{"formula": "ZrHfCo4Si4", "sg": "C2/m", "case": "(001) plane strained biaxially by -1.6%", "xc": "PBEsol", "mean atomic volume [Å^3/atom]": 12.9}
{"formula": "MgCaB8", "sg": "Pmn21", "xc": "PET-OMat-S (machine-learned potential)", "mean atomic volume [Å^3/atom]": 9.4}
{"formula": "TiGe", "sg": "P63/mmc", "xc": "AM05", "mean atomic volume [Å^3/atom]": 17.3}
{"formula": "Ge2STe", "sg": "Cm", "xc": "PET-MAD-S 1.6 (machine-learned potential)", "mean atomic volume [Å^3/atom]": 24.9}
{"formula": "clausthalite (PbSe)", "case": "(111) plane strained biaxially by -1%", "xc": "PBE", "mean atomic volume [Å^3/atom]": 29.8, "measured": "unstrained PbSe (Fm-3m): volume 28.71 Å³/atom (diffraction)"}
{"formula": "InGaO3", "sg": "P63/mmc", "case": "-1.6% biaxial strain in the (0001) plane", "xc": "PET-MAD-S 1.6 (machine-learned potential)", "mean atomic volume [Å^3/atom]": 11.3, "measured": "unstrained InGaO3 (P63/mmc): volume 11.42 Å³/atom (diffraction)"}
{"formula": "PdAgCu2", "sg": "P4/mmm", "case": "-0.75% biaxial strain in the (001) plane", "xc": "PBEsol", "mean atomic volume [Å^3/atom]": 13.5}
{"formula": "SnHfSr2O6", "sg": "I4/m", "case": "at p = 6 GPa", "xc": "PET-OMat-S (machine-learned potential)", "mean atomic volume [Å^3/atom]": 13.3}
{"formula": "HfZrMo4", "sg": "F-43m", "case": "-1% uniaxial strain along [001]", "xc": "CHGNet 0.3.0 (machine-learned potential)", "mean atomic volume [Å^3/atom]": 18.3}
{"formula": "Ti2S3Se", "sg": "P3m1", "xc": "PBE+D3(BJ)", "mean atomic volume [Å^3/atom]": 19.1}
{"formula": "PbCdCa", "sg": "P-62m", "xc": "LDA", "mean atomic volume [Å^3/atom]": 25.8}
{"formula": "GeSiO4", "sg": "Cmmm", "xc": "MACE-MPA-0 (machine-learned potential)", "mean atomic volume [Å^3/atom]": 8.9}
{"formula": "Cu3PS4", "sg": "Pm", "case": "(001) plane strained biaxially by +0.8%", "xc": "r²SCAN", "mean atomic volume [Å^3/atom]": 17.6, "measured": "unstrained Cu3PS4 (Pmn21): volume 17.52 Å³/atom (diffraction)"}
{"formula": "moganite (SiO2)", "xc": "LDA", "mean atomic volume [Å^3/atom]": 11.1, "measured": "volume 12.67 Å³/atom (298 K, diffraction)"}
{"formula": "CsCl-type RuAl", "xc": "PBEsol", "mean atomic volume [Å^3/atom]": 13.2, "measured": "volume 13.39 Å³/atom (diffraction)"}
{"formula": "Fe3NiB4", "sg": "Pmn21", "case": "+1.5% biaxial strain in the (100) plane", "xc": "SevenNet-0 (machine-learned potential)", "mean atomic volume [Å^3/atom]": 8.0}
{"formula": "Al3Sc4N7", "sg": "R-3m", "xc": "PBEsol", "mean atomic volume [Å^3/atom]": 10.0}
{"formula": "Al9Nb2TaTi4", "sg": "Pmmm", "case": "(010) plane strained biaxially by +1%", "xc": "PET-OMat-S (machine-learned potential)", "mean atomic volume [Å^3/atom]": 16.6}
{"formula": "BaCl2", "sg": "Pnma", "case": "(001) plane strained biaxially by -1.2%", "xc": "PBEsol", "mean atomic volume [Å^3/atom]": 27.8, "measured": "unstrained BaCl2 (Pnma): volume 29.24 Å³/atom (diffraction)"}
{"formula": "Ga4Se3S", "sg": "P3m1", "xc": "PBE+D3(BJ)", "mean atomic volume [Å^3/atom]": 23.7}
{"formula": "Ta2O5", "sg": "Pmm2", "case": "+2% biaxial strain in the (001) plane", "xc": "PBE", "mean atomic volume [Å^3/atom]": 13.1, "measured": "unstrained Ta2O5 (Pmmm): volume 12.73 Å³/atom (diffraction)"}
{"formula": "WMoIrO9", "sg": "P4mm", "xc": "PBEsol", "mean atomic volume [Å^3/atom]": 13.4}
{"formula": "Cr2CaBaO6", "sg": "P4/mmm", "case": "(001) plane strained biaxially by -1%", "xc": "PBEsol", "remark": "not the ground state", "mean atomic volume [Å^3/atom]": 11.0}
{"formula": "Mn4O3S3", "sg": "R32", "xc": "MACE-MPA-0 (machine-learned potential)", "mean atomic volume [Å^3/atom]": 15.1}
{"formula": "Al3NiCoRu", "sg": "P3m1", "xc": "PET-OMat-S (machine-learned potential)", "mean atomic volume [Å^3/atom]": 12.4}
{"formula": "Cd3Hg2Te5", "sg": "R3m", "xc": "Stillinger-Weber (force field)", "mean atomic volume [Å^3/atom]": 33.9}
{"formula": "beta-Be", "xc": "PBE", "mean atomic volume [Å^3/atom]": 7.9, "measured": "Be (P63/mmc): volume 8.11 Å³/atom (diffraction)"}
{"formula": "NbO2", "sg": "I41/amd", "xc": "r²SCAN", "mean atomic volume [Å^3/atom]": 11.8, "measured": "NbO2 (I41/a): volume 11.71 Å³/atom (diffraction)"}
{"formula": "cubic GaP", "xc": "LAK", "mean atomic volume [Å^3/atom]": 21.0, "measured": "volume 20.24 Å³/atom (diffraction)"}
{"formula": "Ti5RuAlC3", "sg": "R3m", "case": "+2% uniaxial strain along [0001]", "xc": "LDA", "mean atomic volume [Å^3/atom]": 12.2}
{"formula": "B4N3P", "sg": "P-43m", "xc": "r²SCAN+D3(BJ)", "mean atomic volume [Å^3/atom]": 7.3}
{"formula": "Ni2PAs", "sg": "C2/m", "case": "at 8 GPa", "xc": "MACE-MPA-0 (machine-learned potential)", "mean atomic volume [Å^3/atom]": 12.8}